Simulation summary

K3NbO4 (Pmn21) by r²SCAN, of the electrons alone, at long wavelengths -> refractive index 1.557, birefringence 0.014
SbSeS (R3m) by PBEsol with the coupling to phonons -> Sommerfeld coefficient γ 6.28 mJ/(mol K²)
LiMoO2(AsO4) (No. 33) by r²SCAN with independent particles and HSE06's gap, at long wavelengths -> long-wave birefringence by independent particles 0.120, long-wave refractive index by independent particles 1.87
CoRh2Zn (I-4m2) by DFT (r2SCAN) (remark: the magnetic order is undecided) -> largest atomic moment 2.13 μB, magnetisation 0.70 T, size of the spin polarisation at Fermi level 45 %, lead of parallel spins over the best other order 4 meV per magnetic atom
K4ZnAs2 (No. 166) by r²SCAN+rVV10 -> calculated Kane energy of the transition across the least direct gap 0.00 eV, calculated height of the onset of absorption above the band gap 0.74 eV
K2CuNbS4 (No. 70) by hybrid DFT (HSE06) -> calculated band gap 2.99 eV
GdRh3B2 (No. 191) by PBEsol, Reuss's bound at 300 K -> Reuss bulk modulus at 300 K by PBEsol 216 GPa
BaHSI (P63mc) by r²SCAN, of the electrons alone, at long wavelengths -> birefringence 0.040, refractive index 1.822
HgBC4N4 (No. 148) by DFT (r2SCAN) -> calculated band gap 4.77 eV
CsBF4 (F-43m) by DFT (r2SCAN) -> electronic permittivity 1.83, lowest optical vibration 52 cm⁻¹, highest vibration at Γ, with the longitudinal shift 1126 cm⁻¹, width of negative permittivity between 770 and 1250 cm⁻¹ 67 cm⁻¹
Ra2Pd2Cd (No. 71) by DFT (r2SCAN) -> phonon-limited resistivity at 300 K along the best direction 47.13 μΩ cm
ZnZrS2Cl2 (No. 164) by r²SCAN+D4 -> magnetic moment 0.00 μB per atom
AcCuSnSe3 (No. 63) by hybrid DFT (HSE06) -> calculated band gap 1.25 eV
full-Heusler Ru2HfAl by DFT (r2SCAN) -> magnetic moment 0.00 μB per atom
TlCuS (No. 129) by r²SCAN+rVV10 -> formation energy -0.34 eV per atom; vs experiment: formation enthalpy -88.31 kJ/mol (298 K, EMF of cells with a Cu+ solid electrolyte)
A15 Nb3Pt (No. 223) by DFT (r2SCAN) -> share of sunlight that a flat surface absorbs 32 %, plasmonic quality −ε1/ε2 at 633 nm 0.13, reflectance at 633 nm 64 %, transmittance of daylight through a film 10 nm thick 10 %
LiAuSe (No. 70) by r²SCAN+rVV10 -> formation energy -0.70 eV per atom
In4SnSe4 (Pa-3) by hybrid DFT (HSE06) -> calculated band gap 1.72 eV; vs experiment: band gap 1.6 eV (powder, diffuse reflectance UV-visible spectroscopy)
Sr2IrN3 (Immm) by DFT (r2SCAN) -> spin polarisation of the current, negative for the minority spin 0.0 %, lowest plasma frequency of any direction 1.05 eV, highest plasma frequency in r2SCAN 5.53 eV, resistivity times mean free path 15.2 10⁻¹⁶ Ω m², resistivity times mean free path, along the best axis 6.8 10⁻¹⁶ Ω m², resistivity times mean free path, along the worst axis 83.2 10⁻¹⁶ Ω m²
LaCoBN (P4/nmm) by r²SCAN+rVV10 -> density 7.30 g/cm³, cohesive energy 6.09 eV/atom, states at Fermi level 0.192 per eV per atom
K5SbS4Cl2 (No. 38) by DD-r²SCANH with spin-orbit coupling -> calculated band gap 5.02 eV
AgYTe2 (No. 113) by DFT-PBE -> magnetic moment 0.00 μB per atom
cubic strontium molybdenum trioxide by DFT (r2SCAN) -> ratio of the second-greatest to the greatest of the three principal plasma energies 0.38, redness a* less yellowness b* -65
BaPtN (Cmcm) by DFT (r2SCAN) (remark: the magnetic order is undecided) -> largest atomic moment 0.12 μB, magnetisation 0.04 T, size of the spin polarisation at Fermi level 1 %, lead of parallel spins over the best other order 2.2 meV per magnetic atom
RbGa(SeO4)2 (No. 150) by DFT (r2SCAN) -> density 3.89 g/cm³, energy above competing phases 60 meV/atom, cohesive energy 3.79 eV/atom
CaTl4O2 (No. 164) by DFT (r2SCAN) -> density 9.23 g/cm³, cohesive energy 3.48 eV/atom, states at Fermi level 0.258 per eV per atom
RbTl4Br5 (No. 123) by r²SCAN+rVV10 -> density 6.91 g/cm³, energy above competing phases 3 meV/atom, cohesive energy 2.92 eV/atom
NaSrBrCl2 (No. 186) by DFT-PBEsol -> volume 30.1 Å³ per atom
Cu3AlSn (No. 187) by DFT-PBEsol -> formation energy -0.10 eV per atom
BaTaO3 (No. 221) by anisotropic Eliashberg theory in PBEsol -> superconducting temperature by anisotropic Eliashberg theory 0.0 K
KPb3SbTe5 (No. 160) by r²SCAN, of the electrons alone -> birefringence 1.341, refractive index 4.079
KF3 (No. 166) by hybrid DFT (HSE06) -> electronic permittivity 2.38, lowest optical vibration at Γ 97 cm⁻¹, highest vibration at Γ, with the longitudinal shift 649 cm⁻¹